Calculated properties

At the HSE03 level, the (100) surface of Y2HfP3 [I4/mmm] (11.6 Å film) shows a calculated band-gap energy of 0.00 eV. At the rev-vdW-DF2 level, a sheet of FeCoPBr [No. 25] (4-layer) shows a calculated band-gap energy of 0.00 eV. At the HSEsol level, PbCd3Se2Te2 [No. 38] shows a calculated band-gap energy of 1.47 eV. According to PBEsol+SOC, KNa2NiO2 [I4/mmm] has a calculated band-gap energy of 0.00 eV. At the hybrid DFT (HSE06) level, Sr2Pd3ZnAlGa3 [No. 8] shows a calculated band-gap energy of 0.00 eV. At the r2SCAN+D3(BJ) level, a sheet of NbW2Mo2S10 [No. 8] (2-layer) shows a calculated band-gap energy of 0.00 eV. According to r2SCAN0, Zr2Br3ClI4 [No. 1] has a calculated band-gap energy of 4.14 eV. According to rev-vdW-DF2, a sheet of MoReS4 [No. 12] (2-layer) has a calculated band-gap energy of 0.00 eV. At the hybrid DFT (HSE06) level, the (10-10) surface of PdNi5 [P-62m] (3.8 Å film) shows a calculated band-gap energy of 0.00 eV. According to vdW-DF3-opt2, Y3AuZn2 [No. 164] has a calculated band-gap energy of 0.00 eV. At the HSE06+D3(BJ) level, Cd7HgO8 [No. 65] shows a calculated band-gap energy of 0.18 eV. According to DFT (r2SCAN), LaCoAs2 [No. 129] has a calculated band-gap energy of 0.00 eV. According to hybrid DFT (HSE06), In3AlNP3 [No. 8] has a calculated band-gap energy of 0.00 eV. According to r2SCAN+rVV10, Sn4SO2Se3Te2 [No. 6] has a calculated band-gap energy of 0.00 eV. At the DFT (r2SCAN) level, a (001) film of Mo2Pd3 (~10 Å thick ({100} of the parent cubic lattice), outermost Pd replaced by Pt) shows a calculated band-gap energy of 0.00 eV. At the AM05 level, Sc5SiSeS3 [No. 8] shows a calculated band-gap energy of 0.00 eV. According to r2SCAN+D3(BJ)-ATM+SOC, the (010) surface of Y2IrSi [Amm2] (4.1 Å film) has a calculated band-gap energy of 0.00 eV. According to hybrid DFT (HSE06), Y3ZnAl2 [No. 164] has a calculated band-gap energy of 0.00 eV. In experiments on Ga0.8In0.2As (alloy, F-43m), the band gap is 1.13 eV (film, 300 K, direct, epitaxial single crystal on (100) GaAs, n = 1e17 to 1e18 cm-3, electroreflectance). At the DFT (PBEsol) level, the (010) surface of InGa4As5 [Cm] (4.1 Å film) shows a calculated band-gap energy of 1.51 eV. At the BLYP level, ZrWCoSi2 [No. 119] shows a calculated band-gap energy of 0.00 eV. At the hybrid DFT (HSE06) level, a Mg2Zn3Se2Te3(11-20) slab [No. 160] (6.4 Å thin film) shows a calculated band-gap energy of 2.78 eV. At the hybrid DFT (HSE06) level, SnCo3Ge2 [P6/mmm] shows a calculated band-gap energy of 0.00 eV. At the HISS level, a (001) film of Co5Ni2 (~11 Å thick ({210} of the parent cubic lattice), outermost Co replaced by Ru) shows a calculated band-gap energy of 0.00 eV. At the hybrid DFT (HSE06) level, the (110) surface of Al2PSb [I-42d] (6.2 Å film) shows a calculated band-gap energy of 0.65 eV. Measurements on bulk PtGe (Pnma) find a band gap of 0 eV (a metal, no gap). According to hybrid DFT (HSE06), the (110) surface of MnP-type PtGe [Pnma] (7.8 Å film) has a calculated band-gap energy of 0.00 eV. According to HSE12s, a RbKSc2As2O(100) slab [No. 107] (4.3 Å thin film) has a calculated band-gap energy of 1.13 eV. At the hybrid DFT (HSE06) level, a Pt7Ga2Sn(100) slab [No. 139] (4.0 Å thin film) shows a calculated band-gap energy of 0.00 eV. At the hybrid DFT (HSE06) level, Ru2SnPb3 [No. 42] shows a calculated band-gap energy of 0.00 eV. According to HSE06+D3(BJ), Cu2VSe4 [P-42m] has a calculated band-gap energy of 0.00 eV. According to PBEsol+DMFT, Mn2FePtNi8 [No. 8] has a calculated band-gap energy of 0.00 eV. At the DFT (PBEsol) level, a ZrNb2C2(100) slab [No. 71] (9.7 Å thin film) shows a calculated band-gap energy of 0.00 eV. According to hybrid DFT (HSE06), a FeRhNi2(100) slab [No. 139] (3.6 Å thin film) has a calculated band-gap energy of 0.00 eV.